CsKMg₂P₂ in No. 99 by ωB97X => calculated band gap 6.31 eV
PdS₆F₂ in No. 12 by mBJ => calculated band gap 2.16 eV
tellurobismuthite (bismuth telluride), at 6 GPa by M06-2X => calculated band gap 2.77 eV; vs expt.: Bi2Te3 (rhombohedral tetradymite, R-3m) at ambient pressure: band gap = 0.15 eV (spectroscopy)
lithium hexafluorotitanate in No. 162 by evGW@r2SCAN => calculated band gap 11.26 eV
NaLi₃B₂F₁₀ in No. 12, biaxially strained by -0.5% in the (001) plane by evGW0@r2SCAN => calculated band gap 12.67 eV
GaAlN₂ in No. 59 by PBEsol+D3(BJ) => calculated band gap 2.06 eV
Ti₂CO in No. 164, keeping the Ti₂CN lattice by DFT-r2SCAN => calculated band gap 0.00 eV
dihafnium silicide in No. 194 by DFT-HSE06 => calculated band gap 0.00 eV
NbRuPt₂ in No. 123 by TM => calculated band gap 0.00 eV
CaSn2O5 in C2/c by r2SCAN+D3(BJ)-ATM => calculated band gap 2.34 eV
Ba₆Te₂S₃Se in No. 5 by DFT-PBEsol => calculated band gap 1.56 eV
strontium aluminum niobate in No. 225 by DFT (LDA) => calculated band gap 3.08 eV
InAl₄SbAs₄ in No. 160, +1% biaxial strain in (11-20), no Poisson relaxation by HSEsol+SOC => calculated band gap 1.05 eV
wurtzite BeO in P63mc, +3.6% shear strain between [11-20] and [0001] by DFT-PBEsol => calculated band gap 7.37 eV; vs expt.: unstrained BeO (P63mc): band gap = 10.59 eV (ground-state structure, not zinc-blende)
KAlSe₂ in No. 5 by PBE0 => calculated band gap 4.38 eV
Hf2TaC3 in P-3m1 by DFT-r2SCAN => calculated band gap 0.00 eV
BeZn₃S₂Se₂ in No. 35, biaxially strained by +0.5% in the (001) plane by TASK => calculated band gap 3.74 eV
SnTiSiGeO₇ in No. 1, keeping the SnHfSiGeO₇ lattice by DFT-r2SCAN => calculated band gap 1.78 eV
YZrPb in No. 129 by DFT-HSE06 => calculated band gap 0.00 eV
AlB₂N₃ in No. 156, at 4.5 GPa by DFT-PBEsol => calculated band gap 2.80 eV
hafnium trisulfide in No. 11, uniaxially strained by -4.5% along [010], zero transverse strain by DD-PBE0 => calculated band gap 1.26 eV; vs expt.: unstrained HfS3 (ZrSe3 type, P21/m): optical gap = 2.8 eV (optical absorption)
Pb₄GeSn₃ in No. 38, biaxially strained by -1.6% in the (010) plane by DFT-HSE06 => calculated band gap 0.00 eV
Hf3Sn2SSe9 in P3m1 by DFT-HSE06 => calculated band gap 1.06 eV
B₂NP in No. 115 by DFT-HSE06 => calculated band gap 1.44 eV